Calculated properties

Crystal & Symmetry & System & Theory & Volume [Å³/atom] & expt. \\
\hline
ScZrOs2 & Fm-3m & - & r2SCAN meta-GGA & 16.9 & - \\
Pb2TeO5 & C2/c & - & HSE06 hybrid DFT & 14.9 & volume 14.66 Å³/atom (diffraction) \\
HgLa$_{3}$O$_{2}$ & C2/m, #12 & - & r2SCAN meta-GGA & 27.6 & - \\
YCrB4 & Pbam & no spin & r2SCAN meta-GGA & 9.7 & YCrB4 (Pbam): volume 9.87 Å³/atom (diffraction) \\
Ho4HfIr5 & P4/mmm & - & r2SCAN meta-GGA & 19.0 & - \\
Ag$_{3}$Pd & I4/mmm, #139 & - & r2SCAN meta-GGA & 16.6 & - \\
GeS$_{2}$ & I$\bar{4}$2d, #122 & - & HSE06 hybrid DFT & 24.7 & volume 22.88 Å³/atom (diffraction) \\
AuF$_{5}$Zn$_{2}$ & Cmcm, #63 & - & r2SCAN0 & 12.9 & - \\
In$_{3}$Te$_{2}$ & P$\bar{3}$m1, #164 & - & r2SCAN+rVV10 & 31.6 & - \\
Y3Mg2Ru & Cmmm & - & optB86b-vdW & 24.3 & - \\
BiCa$_{2}$In$_{5}$ & P4/mmm, #123 & - & r2SCAN meta-GGA & 26.8 & - \\
AgNa$_{2}$P & Cmcm, #63 & - & r2SCAN+rVV10 & 21.1 & - \\
Ta3Mo5 & Immm & - & optB86b-vdW & 16.3 & - \\
BaGe$_{2}$Zn$_{2}$ & I4/mmm, #139 & - & r2SCAN meta-GGA & 21.6 & - \\
GaO$_{3}$Si & I4$_{1}$/a, #88 & - & r2SCAN0 & 15.7 & - \\
BiNi$_{2}$Te & P$\bar{6}$m2, #187 & - & r2SCAN+rVV10 & 18.4 & - \\